compound, space group, case, method, remark, result, measured
ordered Mg0.5Cd0.5Se, I-42d, -, TM, -, computed min. direct gap 1.834 eV, -
Ag3AuCd2Ge2S4Se4, C2, -, DFT-HSE06, -, cell volume per atom 25.1 A^3/atom, -
SnC2Si13, P-42m, -, DFT-r2SCAN, -, elastic stiffness constant C33 178.6 GPa; elastic stiffness constant C44 87.89 GPa; νH 0.217; calculated Vickers hardness (empirical relation) 11.23 GPa; vL (polycrystal) 8.369 km s⁻¹; S-wave velocity of the polycrystalline material 5.032 km s⁻¹, -
NaCaScF6, P3, on the lattice of NaCaYF6, DFT-HSE06, -, computed bandgap energy 8.49 eV, -
KMn4As3, P4/mmm, -, DFT-PBEsol, -, ΔEf -0.17 eV atom⁻¹, -
HfTiZr2Ta4Ge4, P4mm, +1% uniaxial strain along [100], PET-MAD-S 1.6 (machine-learned potential), -, cell volume per atom 18.2 A^3/atom, -
ZrNbMo2Cr4C4, I4mm, -, r²SCAN+SOC, -, electronic DOS in a window of about ±0.4 eV centered on the Fermi energy 0.605 states/eV per atom, -
Ti4Co3IrAs4, P-43m, -, DFT-PBEsol, -, median optical transition energy 3.185 eV, -
Pt4MgGa5, Cm, -, r²SCAN+rVV10, -, electronic DOS in a window of about ±0.2 eV centered on the Fermi energy 0.242 states/eV per atom, -
Ca4PbO5, I4, -, SevenNet-0 (machine-learned potential), -, frequency of the lowest Γ-point optical mode (negative values denote imaginary frequencies) 80.37 cm^-1, -
Au2AgCu2Ga2, C2/m, -, PET-OMAD-S (machine-learned potential), without LO-TO splitting, highest optical phonon frequency at Γ 187 cm^-1, -
W6PtRh, P4/mmm, -2% uniaxial strain along [001], PET-OMat-S (machine-learned potential), -, "strain energy Es 2.005 meV/atom; uniaxial stress (+ tensile, − compressive) -1.891 GPa", -
Sc6Ru4FeCo, P4/mmm, +1% uniaxial strain along [100], DFT-PBEsol, -, "electronic DOS in a window of about ±0.4 eV centered on the Fermi energy 0.874 states/eV per atom; degree of spin polarisation around EF -21.41 %; maximum site-projected spin moment 1.781 Bohr magnetons; strain energy Es 0.900 meV/atom; uniaxial stress (+ tensile, − compressive) 1.795 GPa", -
Pu4BiSb3, Pm-3m, -, PET-OMat-S (machine-learned potential), -, ΔEf -0.61 eV atom⁻¹, -
Rh4CoAl5, P4/mmm, -, DFT-PBEsol, -, ΔEf -1.00 eV atom⁻¹, -
W2TiSi2C5, P3m1, -, DFT-PBEsol, "doubtful: the average over energy may be far from the value at the Fermi level itself, and can even change the other way", electronic DOS in a window of about ±0.2 eV centered on the Fermi energy 0.506 states/eV per atom, -
MgAu2Ga, P63/mmc, "+1.5% biaxial strain in the (11-20) plane, other dimensions held", DFT-PBEsol, -, "electronic DOS in a window of about ±0.2 eV centered on the Fermi energy 0.223 states/eV per atom; strain energy Es 5.415 meV/atom; average in-plane normal stress (+ tensile, − compressive) 3.221 GPa", -
Rh3Pt4, Immm, at 4 GPa, DFT-r2SCAN, -, computed bandgap energy 0.00 eV, -
CoCu, Pm-3m, -, DFT-HSE06, -, net magnetization 1.07 μB per atom, -
Nb3VCrN5, R3m, -, DFT-r2SCAN, -, net magnetization 0.41 μB per atom, -
CoIn2TiO6, R3, +0.75% biaxial strain in the (0001) plane, DFT-HSE06, -, computed bandgap energy 2.92 eV, -
CrWN2, Cm, -, TM, -, net magnetization 0.00 μB per atom, -
PbCa2NP, P4/mmm, -, SevenNet-l3i5 (machine-learned potential), -, modulus of rigidity (Hill average) 27.98 GPa; polycrystalline Young's modulus (Hill) 72.00 GPa; elastic stiffness constant C11 129.5 GPa; elastic stiffness constant C12 32.72 GPa; elastic stiffness constant C13 24.37 GPa; elastic stiffness constant C33 92.49 GPa, -
LaCo3CuC, P6/mmm, -, DFT-PBEsol, -, cell volume per atom 12.3 A^3/atom, -
Ag3Ge, Pmmn, -, DFT-r2SCAN, -, crystal density 9.474 g/cm^3; avg. NN distance rNN 2.856 angstrom; a 4.714 angstrom; lattice parameter b 5.892 angstrom; unit cell dimension c 5.001 angstrom; mean Ag-site bond distance (CN = 12) 2.908 angstrom, -
lead dioxide (PbO2), Fm-3m, -, vdW-DF2, -, cell volume per atom 14.2 A^3/atom, PbO2 (P42/mnm): volume 13.88 Å³/atom (diffraction)
CoSb3Se3S5, Cm, -, DFT (LDA), -, electronic DOS in a window of about ±0.4 eV centered on the Fermi energy 0.472 states/eV per atom, -
Cd5Li4, I4/mmm, on the lattice of Au5Li4, DFT-r2SCAN, doubtful, electronic DOS in a window of about ±0.2 eV centered on the Fermi energy 0.270 states/eV per atom, -
Zr2AuGa3, R-3m, -, PET-OMat-S (machine-learned potential), -, incompressibility 118 GPa, -
CdGa4Sb4S, R3m, +2.4% uniaxial strain along [11-20], DFT-HSE06, -, "computed min. direct gap 0.627 eV; strain energy Es 4.047 meV/atom; uniaxial stress (+ tensile, − compressive) 1.989 GPa", -
CrZr2NbN4, C2/m, -, PBEsol+DMFT, -, largest long-lived d-shell local moment in the paramagnetic state 2.310 Bohr magnetons; largest unscreened (instantaneous) d-shell local moment 2.687 Bohr magnetons, -
PtSe2O8, C2/m, -, RS-DDH, -, computed bandgap energy 4.44 eV, -